SevenNet-l3i5 (machine-learned potential) gives F2 I4 Pb1 Rb2 (space group I4/mmm) a formation energy from the elements of -1.40 eV/atom.
HISS gives TaCo3 (space group P63/mmc) a density of states N(E) averaged over approximately EF ± 0.2 eV of 0.428 states/eV per atom.
r²SCAN predicts that Ba2EuSb2 (space group P-3m1) has a formation energy from the elements of -1.19 eV/atom.
AM05 gives Ag2 O4 Si1 Zn1 (space group I-4) an electron effective mass m* of 0.28 mₑ.
PBEsol gives Ge2 In2 Te7 (space group C2/m) a V/N of 35.8 A^3/atom.
HSE06 gives Co4 Fe1 Pt6 Rh1 (space group Pmm2) a net magnetization of 1.34 Bohr magnetons per atom.
PBEsol predicts that Nb3Ru4In (space group R-3m) (+0.75% biaxial strain in the (0001) plane) has a density of states N(E) averaged over approximately EF ± 0.2 eV of 1.039 states/eV per atom, a ΔE vs. the undeformed cell of 2.111 meV per atom and a mean biaxial stress (tension positive) of 2.670 GPa.
r²SCAN gives As3 Mn4 Ru8 Sb1 (space group Pm-3m) (-2.25% axial strain in the [001] direction) a theoretical VBM–CBM gap of 0.00 eV.
r²SCAN predicts that Al3 As2 In3 P4 (space group P3m1) (+1% biaxial strain parallel to (0001)) has a V/N of 24.2 A^3/atom.
In the lab, IrSe2 (Pnma) shows a volume of 19.35 Å³/atom (diffraction). rev-vdW-DF2 predicts that IrSe2 (space group R-3m) has a V/N of 21.4 A^3/atom.
PBEsol gives TiZnCd2 (space group P4/mmm) (on the lattice of TiZnIn2) an elastic-constant Debye temperature TD of 259.4 K.
HSE12 predicts that O6 Pt2 Sr1 (space group P-31m) has a theoretical VBM–CBM gap of 0.00 eV.
r²SCAN predicts that Ba2 O2 S2 Si1 (space group P2_1/m) has a Si-site bond length averaged over the 2 nearest neighbours of 1.633 Å.
HSE06 gives Br3 Li1 Pb1 (space group Pm-3m) a theoretical min. direct gap of 2.230 eV, a hole effective mass (harmonic mean over directions) of 0.157 mₑ, a G_VRH of 6.45 GPa, an aggregate Young's modulus Y (VRH) of 17.44 GPa, an elastic stiffness constant C11 of 47.28 GPa and an elastic stiffness constant C12 of 5.74 GPa.
rev-vdW-DF2 predicts that Mo1 Se8 Ti2 V1 (space group Pmm2) has a V/N of 21.0 A^3/atom.
HSE06 gives Cs2 K2 Se4 Zr1 (space group C222) a formation energy from the elements of -1.39 eV/atom.
HSE06+D3 predicts that C6HF2N3O6 (space group C2) has an electron effective mass m* of 2.85 mₑ.
SCAN+rVV10 predicts that IrAl2 (space group Fm-3m) has a formation energy from the elements of -0.89 eV/atom.
PET-OMat-S (machine-learned potential) gives Ag1 Au1 Pt6 (space group P4/mmm) (+1.5% biaxial strain parallel to (001)) a ΔE vs. the undeformed cell of 2.795 meV per atom and a mean biaxial stress (tension positive) of 1.774 GPa.
HSE06 predicts that In4 S2 Se3 (space group C2/m) has a density of states N(E) averaged over approximately EF ± 0.2 eV of 0.214 states/eV per atom.
evGW0@PBEsol gives a nanosheet of Al2 Br3 P3 Si2 a theoretical VBM–CBM gap of 4.21 eV.
HSEsol predicts that Ga1 Ni5 P1 (space group P4/mmm) has a wavenumber of the lowest-lying optical phonon at the Brillouin zone centre (negative if imaginary) of 143.7 cm^-1.
PBEsol gives Ba1 S4 Ti1 (space group C2/c) (-1% biaxial strain parallel to (100)) (remark: doubtful) a hole effective mass (harmonic mean over directions) of 1.022 mₑ.
PET-OMAD-S (machine-learned potential) predicts that ZnAl4As4S (space group R3m) has a wavenumber of the lowest-lying optical phonon at the Brillouin zone centre (negative if imaginary) of 47.86 cm^-1.